DFT results

ordered Hf₀.₂₅Zr₀.₂₅Ti₀.₅O₂ (C222); r2SCAN; enthalpy of formation: -3.50 eV/atom
LuPtIn2 (P4/mmm); vdW-DF-cx (remark: doubtful: it includes the strain energy of another functional's geometry); enthalpy of formation: -0.54 eV/atom
Ta₂CSi (R3̄m); PET-OMAD-S (machine-learned potential); enthalpy of formation: -0.48 eV/atom
tungsten phosphide (Fm3̄m); PET-OMat-S (machine-learned potential); enthalpy of formation: 0.35 eV/atom
RbLaTa2O7 (P4/mmm); SevenNet-l3i5 (machine-learned potential); enthalpy of formation: -2.95 eV/atom
C15 LaMg2 (Fd-3m); PET-MAD-S 1.6 (machine-learned potential); enthalpy of formation: -0.17 eV/atom
Hf₄Tl₃ (P6/mmm); r2SCAN (remark: doubtful: it includes the strain energy of another functional's geometry); enthalpy of formation: 0.13 eV/atom
LiInCo4Se8 (F-43m); PBEsol; enthalpy of formation: -0.44 eV/atom
ordered MgS₀.₂₅Se₀.₂₅Te₀.₅ (Cm); PBEsol+D3(BJ) (remark: doubtful: it includes the strain energy of another functional's geometry); enthalpy of formation: -1.01 eV/atom
TiWCN (Cm); PET-MAD-S 1.6 (machine-learned potential); enthalpy of formation: -0.77 eV/atom
Ge₂Sb₂SeTe₄ (Cm); PBEsol; enthalpy of formation: -0.08 eV/atom
zinc germanium nitride (P6̄m2); optB88-vdW (remark: doubtful: it includes the strain energy of another functional's geometry); enthalpy of formation: 0.61 eV/atom
LuV₄Co₃O₁₂ (C2/m); PBE+U; enthalpy of formation: -2.28 eV/atom
CoCu (P6̄m2); PBEsol (remark: doubtful: it includes the strain energy of another functional's geometry); enthalpy of formation: 0.17 eV/atom
ordered InP₀.₂₅As₀.₅Sb₀.₂₅ (Pm); MACE-MPA-0 (machine-learned potential); enthalpy of formation: -0.19 eV/atom
BaCuSnS₄ (I4mm); PBE+D3 (remark: doubtful: it includes the strain energy of another functional's geometry); enthalpy of formation: -0.56 eV/atom
pyrite-type PtSb2 (Pa-3); PBE (remark: doubtful: it includes the strain energy of another functional's geometry); enthalpy of formation: -0.44 eV/atom [experimental value: formation enthalpy = -161 kJ/mol (at 298 K, by direct synthesis calorimetry)]
Zr6Ni16Ga6Ge (Fm-3m); PBE; enthalpy of formation: -0.55 eV/atom
PbZn₂Se₃ (Immm); PBEsol; enthalpy of formation: -0.39 eV/atom
ordered Hf₀.₄Ti₀.₆N (I4/mmm); PBEsol; enthalpy of formation: -1.94 eV/atom
ordered InP₀.₅As₀.₅ (R3m); r²SCAN+D3(BJ); enthalpy of formation: -0.36 eV/atom
TaW₂ (I4/mmm); AM05 (remark: doubtful: it includes the strain energy of another functional's geometry); enthalpy of formation: -0.10 eV/atom
La2PbSnO6 (P4/mmm); PBE (remark: doubtful: it includes the strain energy of another functional's geometry); enthalpy of formation: -1.81 eV/atom
MgGd₂Ni₂ (P4/mbm); PBE+U; enthalpy of formation: -0.33 eV/atom
rhombohedral BaBiO3 (R-3); MACE-MPA-0 (machine-learned potential); enthalpy of formation: -1.98 eV/atom
FeNiI₄ (C2/m); vdW-DF-cx (remark: doubtful: it includes the strain energy of another functional's geometry); enthalpy of formation: -0.48 eV/atom
CoFeNi₂ (Pmmm); MACE-MPA-0 (machine-learned potential) (remark: not the ground state); enthalpy of formation: -0.04 eV/atom
Pb₂HgF₆ (I4/mmm); PBEsol; enthalpy of formation: -1.92 eV/atom
NiFeF5 (C2/c); PBE+U; enthalpy of formation: -2.46 eV/atom
tantalum disulfide (Pnnm); PBEsol; enthalpy of formation: -0.96 eV/atom [experimental value: TaS2 (P63/mmc): formation enthalpy = -354 kJ/mol (powder, Kubaschewski's thermochemical tables)]
ordered K₀.₅Na₀.₅HS (Pm); LDA (remark: doubtful: it includes the strain energy of another functional's geometry); enthalpy of formation: -0.79 eV/atom
PtPdSi (F4̄3m); PBEsol; enthalpy of formation: 0.00 eV/atom